## blue gold (AuIn2)
PBEsol results
compression modulus: 70 GPa

## TiNbGeSi3 in C2, uniaxial strain ∥ [100]: +1%
WC results
electronic density of states at the Fermi level N(EF): 0.250 states/eV per atom

## RuFe3Pb4 in R3
TPSS results
calculated electronic band gap: 0.00 eV

## La2ScTa in Pmm2, in the La2ScV lattice
SCAN results
calculated electronic band gap: 0.00 eV

## ScIn2GaN4 in P3m1, at 2.5 GPa
GW (G0W0 from PBE) results
calculated minimum direct energy gap: 1.474 eV

## Pb4SiGe3 in Pm
PBEsol results
remark: doubtful: it includes the strain energy of another functional's geometry
formation energy from the elements: 0.34 eV per atom

## rock salt mercury telluride
PET-OMat-S (machine-learned potential) results
VRH shear modulus G: 18.84 GPa
aggregate Young's modulus Y (VRH): 50.37 GPa
single-crystal elastic constant C11: 84.95 GPa
single-crystal elastic constant C12: 34.74 GPa
single-crystal elastic constant C44: 15.52 GPa
Poisson's ratio (Voigt–Reuss–Hill average): 0.337
measured: HgTe (F-43m): shear modulus = 14.7 GPa, Young's modulus = 39.4 GPa (290 K, Hill average from single-crystal stiffnesses), Poisson's ratio = 0.35 (290 K, Hill average from single-crystal stiffnesses)

## titanium dioxide (anatase)
PBE results
calculated electronic band gap: 2.10 eV
measured: band gap = 3.2 eV (anatase, bulk value)

## BiSc3N4 in C2/m
PBEsol results
ρ_calc: 6.627 g/cm3
mean nearest-neighbour distance: 2.223 Å
lattice constant a: 10.88 Å
length of lattice vector b: 3.252 Å
c-axis lattice parameter: 5.755 Å
∠(a, c) of the conventional cell: 100.4 degrees

## CdCl2-type magnesium chloride, 1 GPa
PBE+D3(BJ) results
average volume per atom: 21.2 Å³ per atom
measured: MgCl2 (R-3m) at ambient pressure: volume = 21.88 Å³/atom (diffraction)

## rhombohedral tungsten disulfide
PET-OMAD-S+D3(BJ) (machine-learned potential) results
average volume per atom: 16.5 Å³ per atom
measured: volume = 17.74 Å³/atom (diffraction)

## MoReSSe3 in P3m1, at 1 GPa
PBE+D3(BJ) results
lattice constant a: 3.227 Å
c-axis lattice parameter: 12.33 Å
ρ_calc: 8.226 g/cm3
mean nearest-neighbour distance: 2.475 Å
minimum first-shell distance around Re: 2.370 Å
d_max from Re to its first coordination shell: 2.559 Å

## AlSnTe2 in P4/mmm
r2SCAN results
calculated electronic band gap: 0.00 eV

## Bi2FeAlS6 in R3
PBEsol results
magnetic moment: 0.50 μB per atom

## Fe3Ni2 in C2/m, -2.4% biaxial strain in the (100) plane
EAM (force field) results
remark: doubtful: this method may have relaxed the cell to another structure than the given one
energy relative to the unstrained structure: 11.46 meV/atom
average of the two in-plane principal stresses (tension taken as positive): -7.038 GPa

## HfWAl in P-6m2
PET-OMat-S (machine-learned potential) results
formation energy from the elements: 0.18 eV per atom

## potassium aluminum molybdate in P-3m1, (0001)-plane biaxial strain: +1.2%
HSE06@PBE results
calculated electronic band gap: 5.65 eV

## Sc3YAlN5 in R3m
PET-MAD-S 1.6 (machine-learned potential) results
frequency of the lowest Γ-point optical mode (negative values denote imaginary frequencies): 118.7 cm^-1

## Pt3Cu2Hg3 in P4mm, (001)-plane biaxial strain: +1%
PBEsol results
density of states within about 0.2 eV of the Fermi energy: 0.346 states/eV per atom
energy relative to the unstrained structure: 0.906 meV/atom
average of the two in-plane principal stresses (tension taken as positive): 1.132 GPa

## Fe3ZnSi6 in R-3m
PBE results
lattice constant a: 3.753 Å
c-axis lattice parameter: 34.31 Å

## RbKH4N2 in Pm, uniaxial strain ∥ [100]: -0.75%
PBEsol results
orientationally averaged effective hole mass (harmonic average): 1.445 m0

## PbAl2ZrO6 in P4/mmm
PBEsol results
single-crystal elastic constant C33: 347.1 GPa
single-crystal elastic constant C44: 137.0 GPa
Poisson's ratio (Voigt–Reuss–Hill average): 0.240
polycrystalline longitudinal elastic wave velocity vl: 7.182 km/s
polycrystalline transverse sound velocity: 4.198 km/s
Debye characteristic temperature from elastic data: 640.5 K

## PbCdS2 in P3m1
PBE results
average volume per atom: 30.7 Å³ per atom

## VNF in Cmmm
PBEsol results
remark: not the ground state; doubtful
largest on-site spin moment: 1.044 μB